Computed values

We ran WC on ordered AlAs$_{0.5}$Sb$_{0.5}$ (P3m1, #156) and found that its bulk modulus is 60 GPa.

When LiCr3O6 (P2) is calculated with PBE+U, the volume is 11.2 Å³ per atom.

We ran MACE-MPA-0 (machine-learned potential) on rock-salt YP and found that its volume is 22.8 Å³ per atom. As measured, it has a volume of 22.69 Å³/atom (diffraction).

When Y3Sc2In3N8 (Cm) is calculated with DFT-r2SCAN, the calculated band gap is 1.58 eV.

We ran DFT-PBEsol on GaVC2 (R3m) (on the lattice of AlVC2) and found that its calculated band gap is 0.53 eV.

We ran DFT-PBE on cubic perovskite VSrO$_3$ (AFM, alternating (110) planes) and found that its density is 5.396 g/cm³ and its mean distance to the nearest neighbour is 2.088 Å.

When a two-dimensional (2D) nanosheet of SnO is calculated with RPBE, the electron affinity is 1.91 eV.

When Ti$_2$Na$_2$Sb$_2$O (I4/mmm, #139) (ε$_{biax}$ = +2.4% in the (001) plane, all other strains zero) is calculated with DFT-PBE, the mean distance to the nearest neighbour is 2.612 Å, the shortest distance from Sb to its first shell of neighbours is 2.922 Å and the longest distance from Sb to its first shell of neighbours is 3.612 Å.

When ordered Sn$_{0.125}$Si$_{0.875}$C (P3m1, #156) is calculated with r2SCAN+D3(BJ), the calculated band gap is 1.19 eV.

We ran PBE+U on Sr6Mn2Mo3O18 (P1) and found that its volume is 13.0 Å³ per atom.

When RuO$_4$ (C2/c, #15) ((100) biaxial strain, ε = -0.75%) is calculated with HSEsol, the calculated smallest direct gap is 3.539 eV.

We ran DFT (LDA) on Co$_7$Ir$_3$ (P3m1, #156) (at p = 10 GPa) and found that its density of states within about 0.2 eV of the Fermi level is 1.116 states/eV per atom, its spin polarisation near the Fermi level is -8.90 % and its largest spin moment on one atom is 1.557 μB.

We ran PET-OMAD-S (machine-learned potential) on AlGa$_2$N$_3$ (P3m1, #156) ((10$\bar{1}$0) biaxial strain, ε = -1.2%) and found that its volume is 10.9 Å³ per atom.

We ran AM05 on cubic VC and found that its energy of formation is -0.54 eV per atom. Experiment gives it a formation enthalpy of -105.1 kJ/mol, or -0.5446 eV/atom (B1, 298 K).

When NbTaGe (P3m1, #156) is calculated with DFT-PBE, the longitudinal speed of sound in a polycrystal is 4.394 km/s, the transverse speed of sound in a polycrystal is 1.811 km/s and the elastic Debye temperature is 231.3 K.

When BiRuO3 (R3m) (on the lattice of BiAlO3) is calculated with DFT-PBE, the density of states within about 0.2 eV of the Fermi level is 0.646 states/eV per atom and the spin polarisation near the Fermi level is -5.74 %.